Simulation summary

## YBiGaN3 (P3m1)
PET-OMAD-S (machine-learned potential) results
mean atomic volume: 13.3 A^3/atom

## rhombohedral GaInS2 (#160)
PBE+D3(BJ) results
mean atomic volume: 23.7 A^3/atom

## WVS4 (P-6m2)
PBE+D3(BJ) results
mean atomic volume: 16.9 A^3/atom

## YScBN3 (Imm2)
PBEsol results
mean atomic volume: 11.6 A^3/atom

## cubic CuS (#216)
r²SCAN results
mean atomic volume: 17.2 A^3/atom
observed: CuS (P63/mmc): volume = 16.97 Å³/atom (diffraction)

## Rh (Fm-3m), at 6 GPa
PET-OMAD-S (machine-learned potential) results
mean atomic volume: 13.2 A^3/atom
observed: Rh (Fm-3m) at ambient pressure: volume = 13.75 Å³/atom (diffraction)

## wurtzite CuI
PBE+D3(BJ) results
mean atomic volume: 27.0 A^3/atom
observed: volume = 28.51 Å³/atom (diffraction)

## zinc blende CdTe
SevenNet-l3i5 (machine-learned potential) results
mean atomic volume: 36.4 A^3/atom
observed: volume = 34.01 Å³/atom (diffraction)

## rock salt NbC (#225)
WC results
mean atomic volume: 11.1 A^3/atom
observed: volume = 11.16 Å³/atom (diffraction)

## PdNi3Ge2Si2 (Pm), +1.6% biaxial strain in the (100) plane
PBE+rVV10L results
mean atomic volume: 13.9 A^3/atom

## cubic VSe (#225), R-3m starting geometry
PBEsol results
remark: not the ground state
mean atomic volume: 17.7 A^3/atom
observed: VSe (P63/mmc): volume = 16.59 Å³/atom (diffraction)

## GaVS4 (Cmcm), +1.6% biaxial strain in the (001) plane
PET-OMAD-S (machine-learned potential) results
mean atomic volume: 20.9 A^3/atom

## tetragonal Ti3SrBa2O9 (#99), +1.5% equibiaxial strain in (100)
PBE results
mean atomic volume: 13.4 A^3/atom

## rhombohedral SbB5N6 (#155)
GFN1-xTB (tight binding) results
mean atomic volume: 10.2 A^3/atom

## monoclinic FeMnKF6 (#15)
PBE+U results
mean atomic volume: 16.8 A^3/atom

## trigonal WZrS3Se (#156)
LDA results
mean atomic volume: 19.4 A^3/atom

## tetragonal AuHf2 (#139)
r²SCAN results
mean atomic volume: 20.2 A^3/atom
observed: volume = 20.19 Å³/atom (diffraction)

## FeCo2Ga (Cmmm), +1% biaxial strain in the (001) plane
SevenNet-0 (machine-learned potential) results
mean atomic volume: 11.8 A^3/atom
observed: unstrained FeCo2Ga (Fm-3m): volume = 11.80 Å³/atom (diffraction)

## Ag2MnV3O8 (R3m)
PBE results
remark: not the ground state
mean atomic volume: 11.9 A^3/atom

## WReTe4 (P-6m2), at 4 GPa
r2SCAN+rVV10 results
mean atomic volume: 24.0 A^3/atom

## stannite HgCu2GeS4, +1% equibiaxial strain in (001)
PBEsol results
mean atomic volume: 19.6 A^3/atom
observed: unstrained HgCu2GeS4 (I-42m): volume = 19.84 Å³/atom (diffraction)

## PtNiGeSi (Pmn21), +1.5% uniaxial strain along [010]
PBEsol results
mean atomic volume: 14.1 A^3/atom

## orthorhombic LiH2N (#56)
MACE-MPA-0+D3(BJ) (machine-learned potential) results
mean atomic volume: 7.4 A^3/atom
observed: LiH2N (I-4): volume = 8.13 Å³/atom (diffraction)

## tetragonal TiLiO2 (#141)
CHGNet 0.3.0 (machine-learned potential) results
mean atomic volume: 8.9 A^3/atom